Crystal  Space group  Case  experimental value  Functional  Remark  Result
hexagonal V4GaC3  P6_3/mmc  B_{C} center (site 1 of 2), 5.56% B substitution  -  r²SCAN+D3(BJ)  -  density of states within about 0.4 eV of the Fermi level 0.396 states/eV per atom
triclinic NbW2MoS8  P1  Bi_{W} center (site 1 of 2), substitution level 1/6  -  rVV10  -  density of states within about 0.4 eV of the Fermi level 0.276 states/eV per atom
trigonal TaGe2  P3_112  -  -  AM05  -  density of states within about 0.4 eV of the Fermi level 0.317 states/eV per atom
hexagonal Ag6InSn  P-6m2  Sb_{Sn} center, substitution level 1/6  -  r²SCAN+SOC  -  density of states within about 0.4 eV of the Fermi level 0.279 states/eV per atom
orthorhombic PtSi  -  Be_{Pt} center, substitution level 1/16  -  DFT (r2SCAN)  -  density of states within about 0.4 eV of the Fermi level 0.233 states/eV per atom
tetragonal NbVAl2  P4/mmm  Cr_{V} center, 12.5% Cr substitution  -  DFT (r2SCAN)  -  density of states within about 0.4 eV of the Fermi level 0.604 states/eV per atom; spin polarisation near the Fermi level 6.56 %; net spin moment of the cell 8.534 μB; largest spin moment on one atom 3.213 μB
monoclinic Ti3VPdSi3  Pm  -  -  hybrid DFT (HSE06)  -  density of states within about 0.4 eV of the Fermi level 0.643 states/eV per atom
orthorhombic Ca6Zn5Ga  Cmmm  -  -  HISS  -  density of states within about 0.4 eV of the Fermi level 0.473 states/eV per atom
tetragonal TiRh2Al  I4/mmm  neutral Va_{Ti} center, 32 atoms/cell  -  hybrid DFT (HSE06)  -  density of states within about 0.4 eV of the Fermi level 0.309 states/eV per atom
trigonal HfPdIn  P31m  Pb_{In} center, substitution level 1/9  -  hybrid DFT (HSE06)  -  density of states within about 0.4 eV of the Fermi level 0.358 states/eV per atom
BaIr  P63/mmc  neutral Ir vacancy (site 1 of 2), 32-atom cell  -  DFT (PBEsol)  -  density of states within about 0.4 eV of the Fermi level 1.145 states/eV per atom
perovskite CaCrO3  -  -  ordered moment = 1.2 μB (perovskite, for Cr, quoted experimental value)  DFT (r2SCAN)  not the ground state  density of states within about 0.4 eV of the Fermi level 0.407 states/eV per atom; spin polarisation near the Fermi level 100 %; largest spin moment on one atom 1.812 μB